First-principles data

## Fe₇Pd₃ in C2/m
r2SCAN meta-GGA results
formation enthalpy: -0.05 eV atom⁻¹

## MgGe₂Si₆Se₂ in P3̄m1
HSE06 hybrid DFT results
computed electronic band gap: 1.22 eV

## LiRh2Al in Fm-3m, (110) surface
r2SCAN meta-GGA results
E_vac − E_F: 4.40 eV

## Li₂CdGeO₄ in I4̄2m
HSE06 hybrid DFT results
volume: 11.6 Å³/atom
expt.: Li2CdGeO4 (Pmn21): volume = 11.65 Å³/atom (diffraction)

## (100)-oriented pyrite-type PdSe₂ surface
r2SCAN meta-GGA results
surface energy σ: 0.26 J m⁻²

## LaBiSbI3 in P3
r²SCAN+rVV10 results
magnetic moment: 0.00 μB/atom

## LiSrZnAlO₄ in I4̄
r2SCAN meta-GGA results
formation enthalpy: -2.62 eV atom⁻¹

## MgCdZn₂S₄ in P4̄m2
r2SCAN meta-GGA results
magnetic moment: 0.00 μB/atom

## Pa2Ni9P in Immm
r2SCAN meta-GGA results
computed electronic band gap: 0.00 eV

## CuAl2Si4O12 in P-1
r²SCAN+U+rVV10 results
shear modulus: 42 GPa
tensile modulus: 101 GPa

## Be₂Ga₅P₅Se₂ in R3m
HSE06 hybrid DFT results
computed direct gap E_g^dir: 2.54 eV
D_calc: 4.11 g/cm^3
energy relative to competing phases: 38 meV/atom

## (101)-oriented Ag₁₆PbMg₈Ge₇Se₃₂ surface in P4̄
r2SCAN meta-GGA results
remark: may be polar
surface energy σ: 0.43 J m⁻²